TiTaW2(010) surface [Cmm2, No. 35], 4.5-Å-thick slab | LDA | WF: 4.84 eV
gallium antimonide(110) surface, 10.8-Å-thick slab | GGA-PBEsol | ionization potential (IP): 4.53 eV [measured: ionisation energy 4.91 eV ((110) face)]
TiSn2S4Se2 [P3m1, No. 156], Al on the Sn site (next to 3 S and 3 Se), doped with 12.5% aluminum | HSE06 | theoretical widest gap in the density of states around E_F: 0.610 eV | theoretical energy gap between occupied and unoccupied states: 0.000 eV
Zr4C3N [Pm-3m, No. 221] | GGA-PBEsol | volume: 12.5 Å^3/atom
Ga6As3PN2 [P1, No. 1] | GGA-PBEsol | D_calc: 5.493 g/cm^3 | average nearest-neighbor distance: 2.121 Å | a: 6.017 Å | cell length b: 6.359 Å | lattice parameter c: 6.393 Å | mean separation ⟨d⟩ between phosphorus and its 4 closest neighbors: 2.366 Å
LuAuGe [P63mc], (11-20) surface, 4.3 Å film | LDA | γ_surf: 1.50 J/m²
TaWMo2P4 [Amm2] | MS2 | density of states N(E) averaged over approximately E_F ± 0.4 eV: 0.439 states/eV per atom
MoNi4(110) surface [I4/m, No. 87], 4.1-Å-thick slab | GGA-PBEsol | density of states N(E) averaged over approximately E_F ± 0.2 eV: 1.421 states/eV per atom
TiNiGe [Pnma, No. 62] | GGA-PBEsol | volume: 13.5 Å^3/atom
AuCuSnBi(11-20) surface [P3m1, No. 156], 8.9-Å-thick slab | GGA-PBE | WF: 4.37 eV
CdZnP2S6 [C2, No. 5] | HSE06 | theoretical band-gap energy: 3.14 eV
NiSi2 [Fm-3m], Pt substituting for Ni, 1 in 8 | GGA-PBEsol | ΔE_sub: 0.12 eV
Co2GeSi [P21], (100) surface, 13.4 Å film | GGA-PBEsol | average nearest-neighbor distance: 2.315 Å | film thickness t from the outermost nuclear positions: 12.13 Å | separation of the closest pair of atoms: 2.261 Å
iridium [Cmcm, No. 63] | GGA-PBE | density of states N(E) averaged over approximately E_F ± 0.4 eV: 1.167 states/eV per atom
In2GaAl2P5 [Cm], (010) surface, 6.0 Å film | HSE06@PBE | electron affinity: 4.66 eV
NaLiSe [F-43m], (110) surface, 18.4 Å film | SCAN (remark: doubtful: the cells may differ in a second way, such as a distortion that only some of them made, so their differences needn't come from the stated change) | electron affinity: 1.86 eV
arsenic tritelluride [C2/m, No. 12], neutral missing Te atom (site 1 of 3), As-rich environment, 30 atoms per supercell | LDA (remark: doubtful: it includes the strain energy of another functional's geometry) | defect formation energy: 1.56 eV
Ga2TeSe [R3m], sheet, 2 layers | PBEsol+D3(BJ) (remark: doubtful) | electron affinity: 4.00 eV
Li4Fe4S4Te3Se [P3m1, No. 156] | r²SCAN | density of states N(E) averaged over approximately E_F ± 0.4 eV: 0.585 states/eV per atom
ThSiS [I4/mmm, No. 139], O on the S site, 1-in-10 replacement | SevenNet-l3i5 (machine-learned potential) | ΔE_sub: -1.18 eV
tantala(010) surface [Cmmm, No. 65], 6.6-Å-thick slab | PBE+rVV10L | ionization potential (IP): 5.63 eV
willemite-II silicon nitride [I-43d, No. 220], Se on the N site, 1-in-16 replacement | GGA-PBEsol (remark: doubtful) | M_tot per cell: 0.125 μB | maximum site-projected spin moment: 0.003 μB
AuAg3(0001) surface [P63/mmc, No. 194], 9.4-Å-thick slab | GGA-PBEsol | average nearest-neighbor distance: 2.857 Å | film thickness t from the outermost nuclear positions: 6.998 Å | separation of the closest pair of atoms: 2.853 Å
tetragonal gamma-lithium aluminum oxide(001) surface, 9.4-Å-thick slab | HSE06@PBE | electron affinity: 2.14 eV